1. ZrCuSiAs-type LaZnAsO: PBEsol formation energy from the elements -1.92 eV atom⁻¹
2. MnCoFe₂ [P4/mmm], 4/4 SL: PBEsol formation energy from the elements 0.04 eV atom⁻¹
3. Sc3CuPt [P2/m], 1 + 1 superlattice: r²SCAN formation energy from the elements -0.64 eV atom⁻¹
4. W2Rh4CuNi [P4/mmm], 1 + 1 superlattice: PBEsol formation energy from the elements -0.18 eV atom⁻¹
5. BiSbNb₂O₈ [Cm], 1/1 SL: WC formation energy from the elements -2.17 eV atom⁻¹
6. Ni₃Pd₃Sn₂ [Pmm2], 1/1 SL: PBEsol formation energy from the elements -0.32 eV atom⁻¹
7. L12 SnNi3 [Pm-3m]: RPA@PBEsol (remark: doubtful: it includes the strain energy of another functional's geometry) formation energy from the elements -0.19 eV atom⁻¹; vs measured: SnNi3 (P63/mmc): formation enthalpy -93.8 kJ/mol
8. Ca₃MgC [Pm3̄m]: HSE06 formation energy from the elements 0.22 eV atom⁻¹
9. HfGa₂ [P6/mmm]: SevenNet-0 (machine-learned potential) (remark: doubtful: it relaxed to a cell whose proportions differ from the given one's by over 8%) formation energy from the elements -0.31 eV atom⁻¹
10. Hf2ZrTiN2 [Pm], 1 + 1 superlattice: SevenNet-l3i5 (machine-learned potential) formation energy from the elements -1.23 eV atom⁻¹
11. ordered RuSi₀.₅Ge₀.₅ [P3̄m1], 3/3 SL: PET-MAD-S 1.6 (machine-learned potential) formation energy from the elements -0.44 eV atom⁻¹
12. Sr2MgZnP2F2 [P-4m2], 1 + 1 superlattice: PET-MAD-S 1.6+D3(BJ) (machine-learned potential) formation energy from the elements -2.27 eV atom⁻¹